We ran r²SCAN+D3(BJ)-ATM on FrCs₃At₄ in Im-3m and found that its conduction-band effective mass is 0.23 mₑ.
When 4H-ZnS (-1% uniaxial strain along [11-20]) is calculated with Stillinger-Weber (force field), the volume per atom is 20 Å3/atom. As measured, unstrained ZnS (4-layer polytype, P63mc) has a volume of 19.81 Å³/atom (diffraction).
We ran RPA@r²SCAN on Y₂Co₃Al in R-3m and found that its formation energy from the elements is -0.2 eV/atom.
When wurtzite InP in P63mc (-2.4% biaxial strain in the (11-20) plane, other dimensions held) is calculated with DSH, the calculated smallest valence-to-conduction band gap at the same k-point is 1.735 eV. Experimentally, InP (P63mc) has a band gap of 1.42 eV (nanostructure, 300 K, photoluminescence).
We ran r²SCAN+D3(BJ)+SOC on Ga4NP2As in Pmm2 and found that its volume per atom is 18 Å3/atom.
When K2Al2P2S in C2/m is calculated with PBEsol, the calculated band gap is 2.0 eV.
When ordered Si₂.₅Ge₀.₅C₂ in I-4 is calculated with HSE06, the formation energy from the elements is 0.0 eV/atom.
When YHf₂Rh₃ in P4/mmm is calculated with PBEsol (remark: without LO-TO splitting), the ω_max(Γ) is 171 cm⁻¹.
When ScPt₅P in P4/mmm is calculated with PBEsol (remark: without LO-TO splitting), the ω_max(Γ) is 354 cm⁻¹.
We ran optPBE-vdW on ordered BiSeI₀.₂₅Br₀.₅Cl₀.₂₅ in Cm and found that its formation energy from the elements is -0.7 eV/atom.
We ran HSE06 on BaSr₃Bi₂O in Immm and found that its frequency of the highest optical mode at Γ in the computed cell is 275.3 cm⁻¹.
We ran SevenNet-0+D3(BJ) (machine-learned potential) on InAl₂As₂Bi in Pm (remark: without LO-TO splitting) and found that its ω_max(Γ) is 320 cm⁻¹.